Ga$_2$Mg$_2$S$_5$, 2D slab, 2L, parallel, top-layer S over bottom-layer Ga by MS0 => ionization energy 5.78 eV
tetragonal Ni$_2$HfSi$_2$ in No. 139 by DFT-HSE06 (remark: doubtful: it includes the strain energy of another functional's geometry) => formation energy -0.81 eV per atom
TaW in Pm-3m by PET-MAD-S 1.6 (machine-learned potential) => formation energy -0.08 eV per atom
Cu6InSn in P-3m1, 2 + 2 superlattice by DFT-PBEsol => volume 13.8 Å³ per atom
rhombohedral Sn$_4$AuSb in No. 166 by DFT (LDA) => calculated band gap 0.00 eV
orthorhombic ordered Hf$_{0.5}$Zr$_{0.5}$Nb in No. 35 by DFT-r2SCAN => density of states within about 0.4 eV of the Fermi level 1.383 states/eV per atom
rhombohedral AlScCu$_2$O$_4$ in No. 166, m/n superlattice, m = 1, n = 1 by DFT (LDA) => volume 10.9 Å³ per atom
hexagonal GaMgTi in No. 194 by DFT (LDA) => formation energy -0.21 eV per atom
AlB2-type TaB$_2$ in No. 191 by PET-OMAD-S (machine-learned potential) => volume 9.0 Å³ per atom; vs measured: volume = 8.81 Å³/atom (diffraction)
PdPtSi in P4/mmm, 2 + 2 superlattice by DFT-PBEsol => bulk modulus 206 GPa
MoSi2-type AlCr$_2$ by PET-OMat-S (machine-learned potential) => formation energy -0.13 eV per atom; vs measured: formation enthalpy = -32.7 kJ/mol (C11)
rhombohedral AgAu in No. 166 by vdW-DF-C09 => volume 16.9 Å³ per atom